Calculated properties

GaIn4SbAs4 (No. 44)
functional: PBEsol+D3(BJ)
volume: 28 Å³ per atom

W3Ta2Ti (No. 10)
functional: EAM (force field)
volume: 17 Å³ per atom

Sn2TiSiO8 (Pm)
functional: DFT-PBE
volume: 11 Å³ per atom

cubic cadmium sulfide (No. 216)
functional: PBE+D3(BJ)
volume: 25 Å³ per atom
lab value: volume = 24.81 Å³/atom (diffraction)

NiPtMo (No. 44)
functional: DFT-PBEsol
volume: 13 Å³ per atom

Tl2Rb2BrCl5 (No. 107)
functional: PBEsol+D3(BJ)
volume: 33 Å³ per atom

LiAlO2 (lithium aluminate) (No. 123)
functional: MACE-MPA-0 (machine-learned potential)
volume: 8 Å³ per atom
lab value: LiAlO2 (P41212): volume = 10.43 Å³/atom (345 K, diffraction)

Ag3PS4 (silver thiophosphate) (No. 31)
functional: DFT-PBEsol
volume: 21 Å³ per atom
lab value: volume = 21.32 Å³/atom (diffraction)

WMo3Se4S2Te2 (Pm)
functional: SevenNet-l3i5+D3(BJ) (machine-learned potential)
volume: 20 Å³ per atom

Al2Ga4PN5 (No. 5)
functional: DFT (r2SCAN)
volume: 12 Å³ per atom

Zr2SnGeO8 (I-42m)
functional: MACE-MPA-0+D3(BJ) (machine-learned potential)
volume: 11 Å³ per atom

Hg2CdS3 (No. 156)
functional: MACE-MPA-0 (machine-learned potential)
volume: 27 Å³ per atom